DFT results

Al1 Pt5 Sb1 (No. 123) was studied in r2SCAN meta-GGA, where its average volume per atom equals 16.7 Å³ per atom.

Ga1 Mg1 Y1 (No. 189) was studied in r2SCAN meta-GGA, where its average volume per atom equals 22.4 Å³ per atom. Measurements on it find a volume of 22.47 Å³/atom (293 K, diffraction).

Hg4 S3 Te1 (No. 31) was studied in r2SCAN meta-GGA, where its average volume per atom equals 28.2 Å³ per atom.

Within r²SCAN+U, Cr2 Li1 O16 P5 (No. 7) is found to have an average volume per atom of 12.7 Å³ per atom.

C1 Co1 Tb1 (No. 131) was studied in r2SCAN meta-GGA, where its average volume per atom equals 15.3 Å³ per atom.

orthorhombic Sr2ScGaO5 was studied in r2SCAN meta-GGA, where its average volume per atom equals 14.2 Å³ per atom.

Sc2V3O8 (C2/m) was studied in HSE06 hybrid DFT, where its average volume per atom equals 10.8 Å³ per atom.

Ce1 Ni3 Zn2 (No. 191) was studied in r2SCAN meta-GGA, where its average volume per atom equals 14.9 Å³ per atom.

Within HSE06 hybrid DFT, Bi1 La2 Mn6 O24 Rh7 (No. 148) is found to have an average volume per atom of 10.8 Å³ per atom.

Ga2 Ge3 N8 Zn3 (No. 81) was studied in r2SCAN meta-GGA, where its average volume per atom equals 11.3 Å³ per atom.

Sr2SiTe2S2 (P21/m) was studied in r²SCAN+rVV10, where its average volume per atom equals 28.3 Å³ per atom.

Co1 Cu2 O3 (No. 59) was studied in r²SCAN+U, where its average volume per atom equals 10.1 Å³ per atom. Experiment gives it a volume of 9.98 Å³/atom (diffraction).

Within r2SCAN meta-GGA, Fe5 Ge1 Pt6 (No. 71) is found to have an average volume per atom of 14.1 Å³ per atom.

Ba1 O6 V1 W1 (No. 15) was studied in r²SCAN+U, where its average volume per atom equals 14.7 Å³ per atom.

tetragonal LaBiOS2 was studied in rev-vdW-DF2, where its average volume per atom equals 22.8 Å³ per atom.

C2 Sn1 Zr4 (No. 63) was studied in r2SCAN meta-GGA, where its average volume per atom equals 17.4 Å³ per atom.

Ca2 Ga1 Mn1 O5 (No. 46) was studied in r2SCAN meta-GGA, where its average volume per atom equals 12.2 Å³ per atom.

Within r²SCAN+rVV10, Pb1 Se1 Sn1 Te1 (No. 160) is found to have an average volume per atom of 30.4 Å³ per atom.

Ag4 Ga1 (No. 87) was studied in r²SCAN+rVV10, where its average volume per atom equals 16.7 Å³ per atom.

Al14 Mg3 O24 (No. 8) was studied in r2SCAN meta-GGA, where its average volume per atom equals 9.4 Å³ per atom.

Within r2SCAN meta-GGA, Cs1 Pt1 (No. 194) is found to have an average volume per atom of 37.1 Å³ per atom.

N1 Sb1 Ti3 (No. 63) was studied in r2SCAN meta-GGA, where its average volume per atom equals 14.8 Å³ per atom.

Within r²SCAN+rVV10, Ga2 Sn1 Te1 (No. 122) is found to have an average volume per atom of 29.5 Å³ per atom.

Within HSE06 hybrid DFT, Cs2 Te3 (No. 36) is found to have an average volume per atom of 47.5 Å³ per atom.